Comparing methods with experiment: lattice constant a

ScNi4Au (F-43m): calculated: r2SCAN 6.755 Å | experiment: 6.828 Å (MgSnCu4 type, X-ray powder diffraction)
USbAs (P4/nmm): calculated: PBEsol 4.083 Å | experiment: 4.152 Å (diffraction)
cubic perovskite AgMgF3 (Pm-3m): calculated: PBEsol 3.917 Å; PBE 3.978 Å; r2SCAN 3.902 Å | experiment: 3.918 Å (cubic perovskite)
Pb7F12Br2 (P-6): calculated: r2SCAN 10.35 Å | experiment: 10.356 Å (293 K, diffraction)
LaPd2Si2 (I4/mmm): calculated: PBEsol 4.246 Å; PBE 4.304 Å | experiment: 4.284 Å (ThCr2Si2-type tetragonal, powder X-ray diffraction)
β-CdP2: calculated: HSE06 5.323 Å; PBE 5.36 Å; PBEsol 5.273 Å | experiment: 5.28 Å (tetragonal); 5.29 Å (tetragonal, ZnP2 type); 5.283 Å (diffraction)
GdPd2Al3 (P6/mmm): calculated: PBEsol 5.357 Å | experiment: 5.392 Å (diffraction)
full-Heusler Ru2TiGe: calculated: HSE06 6.01 Å; PBEsol 6.012 Å; PBE 6.081 Å | experiment: 6.034 Å (polycrystal, 300 K, powder X-ray diffraction)
YMn6Ge6 (P6/mmm): calculated: r2SCAN 5.164 Å; PBE 5.173 Å | experiment: 5.233 Å
τ-Ti2Co21B6: calculated: PBE 10.45 Å | experiment: 10.537 Å (298 K)
cubic Laves phase Au2Pb: calculated: PBE 8.116 Å; PBEsol 7.952 Å; r2SCAN 8.047 Å | experiment: 7.92 Å (fcc); 7.93 Å (cF24); 7.914 Å (cubic Laves phase, 300 K, x-ray diffraction); 7.926 Å (cubic)
ErNi4As2 (P42/mnm): calculated: PBE 7.201 Å | experiment: 7.216 Å (diffraction)